SCAN run on WRu3Si2 (P4/mmm), neutral N interstitial, 24-atom cell (remark: doubtful) finished: electronic DOS in a window of about ±0.4 eV centered on the Fermi energy = 0.363 states/eV per atom
DFT (r2SCAN) run on MoIn2SbO8 (Cmmm, no. 65), neutral O vacancy (next to 1 Mo), 24-atom simulation cell (remark: not the ground state) finished: total spin magnetic moment of the cell = 2 μB, maximum spin magnetic moment on a single atom = 0.570 μB
DFT (r2SCAN) run on Nb3Ru, (010) thin film, t_film ≈ 9 Å, surface ∥ parent {110}_cubic, outermost Nb → V finished: electron work function = 4.32 eV
DFT (r2SCAN) run on CaAg6Ga4 (P-6m2, no. 187) finished: lattice constant a = 7.391 Å, lattice parameter c = 4.349 Å
DFT (r2SCAN) run on Hf6GaBi2 (P-62m, no. 189) finished: lattice constant a = 7.594 Å, lattice parameter c = 3.954 Å, ρ = 13.11 g/cm^3, mean nearest-neighbour distance = 2.836 Å, smallest interatomic separation = 2.674 Å
hybrid DFT (HSE06) run on Sc2Cu2Bi (P4/mbm, no. 127) finished: calculated bandgap = 0.00 eV
MACE-MPA-0 (machine-learned potential) run on MgCu6Al (P-6m2, no. 187), neutral antisite Al on the Cu sublattice (site 1 of 2), 24-atom supercell, referenced to the pure elements finished: defect formation enthalpy ΔH_f = -0.18 eV
r2SCAN+D3(BJ) run on BiSeI (bismuth selenide iodide) (Pnma, no. 62), (010)-oriented surface, film thickness 6.3 Å (remark: doubtful: it includes the strain energy of another functional's geometry) finished: specific surface energy = 0.48 J m⁻²
DFT-LDA run on Cu8Se (I4/mmm), (100) surface, 15.6 Å film finished: calculated bandgap = 0.00 eV
hybrid DFT (HSE06) run on YIrZn (P31m, no. 157), neutral Y interstitial, 27-atom supercell, referenced to the pure elements (remark: doubtful: it includes the strain energy of another functional's geometry) finished: defect formation enthalpy ΔH_f = 2.54 eV
SevenNet-l3i5 (machine-learned potential) run on Pd8Sn (I4/mmm, no. 139) finished: min. optical phonon freq. at Γ (imag. as negative) = 89.97 cm^-1
hybrid DFT (HSE06) run on SrAgAl5Ga (P4mm, no. 99) finished: calculated bandgap = 0.00 eV
DFT (r2SCAN) run on La2Sc2Bi2P (I4/mmm, no. 139), Sb incorporated on the Bi sublattice, 1-in-10 replacement finished: substitutional energy = -0.43 eV
DFT (PBEsol) run on ordered Zr3Al0.5Ga0.5Se (Amm2, no. 38) finished: electronic DOS in a window of about ±0.4 eV centered on the Fermi energy = 0.635 states/eV per atom, Hill-averaged shear modulus G_H = 47.75 GPa, E_VRH = 125.9 GPa, Γ-point frequency of the computational cell's topmost phonon branch = 348.8 cm^-1, Zr3AlSe–Zr3GaSe mixing energy (Cmcm endmembers as reference) = 1.094 meV atom⁻¹, ν_H = 0.319
DFT (r2SCAN) run on CrMn2SbO6 (P21/c), neutral O vacancy (site 2 of 3), 40-atom cell (remark: not the ground state) finished: total spin magnetic moment of the cell = 52 μB, maximum spin magnetic moment on a single atom = 4.350 μB
SCAN run on ordered Mg0.5Zn0.5Ni2 (F-43m, no. 216), Ag incorporated on the Zn sublattice, 1-in-4 replacement finished: electronic DOS in a window of about ±0.4 eV centered on the Fermi energy = 0.900 states/eV per atom
DFT-LDA run on InSb3S6 (Cmc21, no. 36), 2D slab, 2-layer finished: orientationally averaged effective hole mass (harmonic average) = 1.210 m_e
SOGGA run on Y2FeGa6, (111) film, about 15 Å thick (on the ordered crystal's own axes) (remark: doubtful) finished: electronic DOS in a window of about ±0.2 eV centered on the Fermi energy = 0.448 states/eV per atom, spin polarisation of the electronic states near the Fermi level = 6.62 %, maximum spin magnetic moment on a single atom = 1.873 μB
DFT (PBEsol) run on MgSc2SnO6 (10-10) (P-3m1, no. 164), film thickness 5.8 Å finished: specific surface energy = 0.85 J m⁻²
mTASK run on RhSbS3 (P21/m, no. 11), 2D slab, 3-layer finished: calculated bandgap = 0.37 eV
rev-vdW-DF2 run on SbSe (C2/m, no. 12), neutral Se interstitial, 36-atom simulation cell, Sb-rich chemical potentials finished: defect formation enthalpy ΔH_f = 0.94 eV
DFT (PBEsol) run on B2 VRu (Pm-3m, no. 221) finished: average volume per atom = 13.1 Å^3/atom [measured: volume 13.37 Å³/atom (diffraction)]
PET-OMat-S (machine-learned potential) run on ordered CdS0.375Se0.625 (P3m1, no. 156), neutral Cd vacancy (site 1 of 8), 48-atom supercell, referenced to the pure elements finished: defect formation enthalpy ΔH_f = 3.39 eV
hybrid DFT (HSE06) run on Fe4Rh5Zn (P4/mmm, no. 123) (remark: doubtful: it includes the strain energy of another functional's geometry) finished: ΔE_f = -0.60 eV per atom
DFT (r2SCAN) run on Pd6BiO8 (Fm-3m, no. 225), neutral O vacancy, 30-atom simulation cell finished: mean outward displacement of first-shell atoms from the defect site = -0.193 Å, maximum atomic displacement in the host lattice = 0.232 Å
r2SCANh run on Bi4STe5 (Cm) finished: calculated bandgap = 1.04 eV
DFT (r2SCAN) run on HfTaNb (P3m1, no. 156), Ti incorporated on the Nb sublattice, 1-in-9 replacement finished: lattice constant a = 4.736 Å, lattice parameter c = 2.976 Å, mean dopant–neighbour distance over the 14 closest atoms = 3.157 Å, change in average atomic volume = 0.090 %
WC run on Ga2Sn2Bi (I4/mmm), (101) surface, 7.5 Å film (remark: doubtful) finished: electronic DOS in a window of about ±0.2 eV centered on the Fermi energy = 0.455 states/eV per atom
DFT (PBEsol) run on Nb2S3 (C2/m, no. 12) finished: electronic DOS in a window of about ±0.4 eV centered on the Fermi energy = 0.420 states/eV per atom
PBEsol+DMFT run on chalcopyrite zinc germanium diphosphide (I-42d, no. 122), Ni incorporated on the Zn sublattice, 1-in-8 replacement finished: largest paramagnetic-state d-shell local moment at long times = 0.269 μB, maximum equal-time d-shell moment = 0.936 μB
DFT (r2SCAN) run on hexagonal close-packed nickel, substitutional Pd, 1-in-36 replacement finished: electronic DOS in a window of about ±0.4 eV centered on the Fermi energy = 1.376 states/eV per atom, spin polarisation of the electronic states near the Fermi level = -78.16 %, total spin magnetic moment of the cell = 24.28 μB, maximum spin magnetic moment on a single atom = 0.761 μB
Stillinger-Weber (force field) run on ordered Zn0.5Cd0.25Hg0.25Te0.75Se0.25 (Cm, no. 8) finished: B_0 = 53 GPa